{"formula": "KAgH3", "sg": "I4/mmm", "xc": "DFT-HSE06", "remark": "without LO-TO splitting", "ω_max(Γ) [cm^-1]": 1657}
{"formula": "NaCdPO4", "sg": "I-4", "xc": "DFT-r2SCAN", "remark": "without LO-TO splitting", "ω_max(Γ) [cm^-1]": 1017}
{"formula": "Ru₂ZrHfAs₂", "sg": "P4̄m2", "xc": "DFT-PBEsol", "remark": "without LO-TO splitting", "ω_max(Γ) [cm^-1]": 221}
{"formula": "Cd4SnSe5", "sg": "I4/mmm", "case": "on the lattice of Cd4SnS5", "xc": "PET-OMat-S (machine-learned potential)", "remark": "without LO-TO splitting", "ω_max(Γ) [cm^-1]": 196}
{"formula": "PtNO2F6", "sg": "Cmmm", "case": "at 4.5 GPa", "xc": "r2SCAN+D3(BJ)", "remark": "without LO-TO splitting", "ω_max(Γ) [cm^-1]": 2456}
{"formula": "Al₂InAs₃", "sg": "Imm2", "case": "-1.2% biaxial strain in the (001) plane", "xc": "GFN1-xTB (tight binding)", "remark": "without LO-TO splitting", "ω_max(Γ) [cm^-1]": 381}
{"formula": "RhNb", "sg": "P4/mmm", "case": "+3.6% shear strain between [100] and [001]", "xc": "DFT-PBEsol", "remark": "without LO-TO splitting", "ω_max(Γ) [cm^-1]": 225}
{"formula": "Pb₄GeSn₃", "sg": "Cmm2", "case": "+3.6% uniaxial strain along [001]", "xc": "PET-MAD-S 1.6 (machine-learned potential)", "remark": "without LO-TO splitting", "ω_max(Γ) [cm^-1]": 197}
{"formula": "rutile-type zirconium dioxide", "xc": "DFT-PBEsol", "remark": "without LO-TO splitting", "ω_max(Γ) [cm^-1]": 768, "measured": "ZrO2 (monoclinic, P21/c): highest zone-centre phonon = 753 cm⁻¹ (powder, Raman spectroscopy)"}
{"formula": "YAu2As2", "sg": "P-3m1", "xc": "DFT-PBEsol", "remark": "without LO-TO splitting", "ω_max(Γ) [cm^-1]": 188}
{"formula": "Li3BiSe3S", "sg": "Cm", "xc": "DFT-PBEsol", "remark": "without LO-TO splitting", "ω_max(Γ) [cm^-1]": 422}
{"formula": "InGa2P2Bi", "sg": "Cm", "xc": "DFT-PBEsol", "remark": "without LO-TO splitting", "ω_max(Γ) [cm^-1]": 352}